Simulation summary

HfZr2CN2 (I4/mmm) by rev-vdW-DF2 => electronic density of states near the Fermi level (within about 0.4 eV) 0.259 states/eV per atom
BaNi2Ge (P63/mmc) by HISS => electronic density of states near the Fermi level (within about 0.4 eV) 0.486 states/eV per atom
HfTaS2Se2, V substituting for Hf in a sheet, 1 in 6 by PBEsol (remark: doubtful: the moment doesn't fit the electron count, so bands are partly filled on this k-mesh) => net spin magnetisation per cell 1.171 μ_B, highest spin magnetic moment among all atomic sites 1.181 μ_B
Zn₂PBr (I4̄2d, No. 122), neutral P antisite on the Br site, supercell size: 32 atoms by HSE06 => calculated occupied-unoccupied gap 0.000 eV
Ba3Mg2Zn (P4/mmm), (110) surface, 11.6 Å film by vdW-DF2 (remark: doubtful) => electronic density of states near the Fermi level (within about 0.2 eV) 1.187 states/eV per atom
Fe₄Al₃ (I4/mmm, No. 139) by MEAM (force field) => lowest Γ-point phonon frequency excluding acoustic modes (imaginary reported as negative) 100.9 1/cm
chalcopyrite AgAlS2 (I-42d), Te substituting for Al, 1 in 10 by MACE-MPA-0+D3(BJ) (machine-learned potential) => ΔE_sub 4.19 eV
ordered AlAs₀.₅Sb₀.₅ (Pmc2₁, No. 26), neutral vacancy on the As sublattice, supercell size: 64 atoms by PBEsol => avg. 1NN radial relaxation around the defect (+ outward, − inward) -0.416 Å, maximum displacement of a host atom from its unrelaxed position 0.644 Å
Tl4PbTe3 (I4/mcm), Cl substituting for Te (8-fold site), 1 in 12 by PBEsol (remark: doubtful) => ΔE_sub -0.65 eV
Cu₃Sn, film, in (001) orientation,, roughly 10 angstroms thick by vdW-DF3-opt1 => vacuum work function 4.54 eV
trirutile magnesium ditantalate, substitutional Mo impurity at the Mg site, 1 out of 4 by HSE06 => calculated widest DOS gap near the Fermi level EF 2.140 eV, calculated occupied-unoccupied gap 0.815 eV, net spin magnetisation per cell 2 μ_B [experiment: undoped MgTa2O6 (P42/mnm): band gap = 4.28 eV (absorption edge in optical transmission)]
Pt₂Ni (I4₁/amd, No. 141) by r2SCAN => cell parameter a 3.809 Å, length of lattice vector c 23.08 Å, D_calc 17.81 g/cm³, mean distance to the closest neighbouring atom 2.663 Å, shortest interatomic contact 2.644 Å
SnGe (P-6m2), neutral Sn vacancy (site 2 of 3), 36-atom cell, Ge-rich by SOGGA (remark: doubtful: it includes the strain energy of another functional's geometry) => defect formation energy 2.12 eV
Fe₇Ni₂, film, in (0001) orientation,, approximately 7 Å thick, {111} in cubic notation, with ruthenium replacing the outermost iron by HISS (remark: doubtful) => vacuum work function 4.00 eV
(112̄0) Ti₃Pt₂NiGe₃ surface (P3m1, No. 156), 4.1 Å thin film by LDA (remark: doubtful: the gap is so narrow that the bands may be crossed or inverted) => calculated Eg 0.12 eV
NdNi2P2 (I4/mmm), Ca substituting for Nd, 1 in 5 by SevenNet-l3i5 (machine-learned potential) => ΔE_sub 0.65 eV